Calculated properties

monoclinic In₂GaAlN₄ (Pm) | DFT-PBE | mean interatomic distance between indium and its 4 nearest neighbouring atoms 2.161 Å
CdZn4Se5 (Cm) | r2SCAN+rVV10 | electron band mass 0.12 m_e
tetragonal MgSnP₂ (I4̄2d) | HSE06@PBE | calculated direct gap Eg,dir 1.891 eV
tetragonal Zn₄TeSeS₂ (P4̄2m) | PBEsol+D3(BJ) | hole eff. mass (directional harmonic avg.) 0.269 m_e | polycrystalline shear modulus in the Voigt-Reuss-Hill approximation 27.14 GPa | E_VRH 72.17 GPa | maximum zone-centre vibrational frequency of the computational cell 300.4 cm^-1 | energy of mixing ΔE_mix (reference states: Zn₄Te₃Se and Zn₄SeS₃, both in space group P4̄3m) 33.18 meV per atom | ν_VRH 0.330
monoclinic SbPO₄ (P2₁/m), Sn at the P position, 1 in 4 | PBE+D3(BJ) | lattice parameter a 4.786 Å | b lattice parameter 6.897 Å | length of lattice vector c 5.177 Å | average nearest-neighbor distance at the 4-coordinate dopant site 1.992 Å | atomic volume change ΔΩ/Ω0 4.554 %
monoclinic Sr₂HfZrS₄O₂ (C2/m) | r2SCAN+rVV10 (remark: doubtful: it includes the strain energy of another functional's geometry) | energy of mixing ΔE_mix (reference states: Sr₂HfZrO₆ and Sr₂HfZrS₆, both in space group I4/m) 12.01 meV per atom
wurtzite GaN, Pb at the Ga position, 1 in 18 | DFT-PBEsol | calculated largest spacing between adjacent energy levels near the Fermi level 1.049 eV | calculated gap between the highest occupied and lowest unoccupied levels 0.000 eV; vs lab value: undoped GaN (P63mc): band gap = 3.4 eV (bulk)
rock-salt InN (Fm-3m), (110) surface, 10.0 Å film | DFT-PBE | E_surf 1.39 J/m²
tetragonal SrPd₂As₂(100) surface (P4/nmm), 4.4 Å film | DFT-PBEsol | average distance from each atom to its closest neighbor 2.585 Å | distance between the top and bottom atomic planes of the slab 2.685 Å | shortest interatomic distance 2.473 Å
tetragonal Cu₂Mn₂AsSb (P4mm), neutral antisite As on the Sb sublattice, 24-atom cell, from the pure elements | SevenNet-l3i5 (machine-learned potential) | energy of formation -0.45 eV
hexagonal Na3Sb (P63/mmc) | DFT-PBE | lattice parameter a 5.361 Å | length of lattice vector c 9.533 Å | theoretical density 2.670 g/cm3 | average distance from each atom to its closest neighbor 3.133 Å | shortest interatomic distance 3.095 Å; vs lab value: a = 5.366 Å, density = 2.67 g/cm³ (hexagonal, calculated density)
beta-RuP₄(001) surface (P1̄), 4.7 Å film | DFT-PBE | calculated Eg 0.00 eV; vs lab value: bulk RuP4 (h, triclinic, P-1): band gap = 0.64 eV (powder, 400 to 550 K, thermal gap, twice the resistivity activation energy, resistivity vs temperature)
L12 Ni₃Fe(111) surface, 4.0 Å film | DFT-PBEsol | average distance from each atom to its closest neighbor 2.388 Å | distance between the top and bottom atomic planes of the slab 1.954 Å | shortest interatomic distance 2.388 Å
GeSSe, neutral Ge vacancy in a sheet, under -1% of biaxial strain in its plane, 36-atom cell | DFT-HSE06 | vacuum work function 5.45 eV
orthorhombic GaAlO₃(100) surface (Pmn2₁), 9.2 Å film | DFT-PBEsol (remark: doubtful: the cells may differ in a second way, such as a distortion that only some of them made, so their differences needn't come from the stated change) | VBM depth below vacuum 6.91 eV
4H-GaSe, Si at the Ga position (site 1 of 4), 12.5% Si | rev-vdW-DF2 (remark: doubtful) | total magnetic moment per cell 0.173 Bohr magnetons | largest single-site spin moment (m_max) 0.020 Bohr magnetons
orthorhombic TaTi₃Si₃Ge (Pmm2), Zr at the Ti position (site 2 of 3), under -1.2% of biaxial strain in the (001) plane (on the ordered crystal's own axes), 16.7% Zr | SCAN | mean density of states in a window of roughly ±0.4 eV centred on EF 0.495 states/eV per atom
orthorhombic Nb₂WO₈ (Cmmm) | DFT-PBE | theoretical density 6.205 g/cm3 | average distance from each atom to its closest neighbor 1.919 Å | lattice parameter a 6.697 Å | b lattice parameter 10.37 Å | length of lattice vector c 3.836 Å | mean interatomic distance between tungsten and its 6 nearest neighbouring atoms 1.924 Å
rhombohedral Sn₄GeS₃Te₂(010) surface (R3m), 8.3 Å film | DFT-PBE | CBM depth below vacuum 3.75 eV
beta-LiAl(110) surface, 11.2 Å film | DFT-r2SCAN (remark: doubtful: it includes the strain energy of another functional's geometry) | E_surf 0.82 J/m²
CrB-type YbSi (Cmcm) | DFT-PBEsol (remark: doubtful) | mean density of states in a window of roughly ±0.2 eV centred on EF 0.399 states/eV per atom | ⟨vF⟩ 3.843 10⁵ m/s
orthorhombic ordered Mg₀.₅Zn₀.₅O (Cmmm) | DFT-PBE | V/N 12.8 A^3/atom
calcite-type InBO3 (R-3c), neutral In vacancy, 40-atom cell | DFT-r2SCAN | mean outward relaxation of the nearest neighbours around the defect 0.114 Å | maximum change in position of a host atom 0.125 Å
Bi3SbTe6 (Pm), sheet, 2 layers | rev-vdW-DF2 | hole eff. mass (directional harmonic avg.) 0.258 m_e
rhombohedral BiSbS₃ (R3m), two-dimensional (2D) nanosheet, 1 layer | HSE06@PBE (remark: doubtful) | VBM depth below vacuum 6.48 eV
monoclinic HfNbZr₂Ti₂N₆ (Pm) | DFT-PBE | mean density of states in a window of roughly ±0.4 eV centred on EF 0.416 states/eV per atom
Pt2Mo-type VNi₂(001) surface, 11.3 Å film | DFT-PBEsol | average distance from each atom to its closest neighbor 2.474 Å | distance between the top and bottom atomic planes of the slab 9.902 Å | shortest interatomic distance 2.472 Å
Sr3Si6N2O12 (P-3) | DFT-r2SCAN | V/N 12.8 A^3/atom
trigonal Li₂SnF₆(101̄0) surface (P3̄1m), 17.5 Å film | DFT-PBE | E_surf 0.24 J/m²
NiAs-type PdSb(101̄0) surface, 14.3 Å film | DFT-PBE | calculated Eg 0.00 eV; vs lab value: bulk PdSb (B8_1, P63/mmc): band gap = 0 eV (a metal, no gap)
tetragonal TaNbP₂O₁₀ (P4mm) | SevenNet-l3i5+D3(BJ) (machine-learned potential) | V/N 12.2 A^3/atom
cubic ordered Al₀.₂₅Ga₀.₇₅N (P4̄3m) | DFT (LDA) | calculated Eg 2.51 eV; vs lab value: Al0.25Ga0.75N (alloy): optical gap = 4.2 eV (film, nanostructure, 10 K, approximate absorption edge, waveguide layer in GaN quantum dot heterostructure, photoluminescence excitation)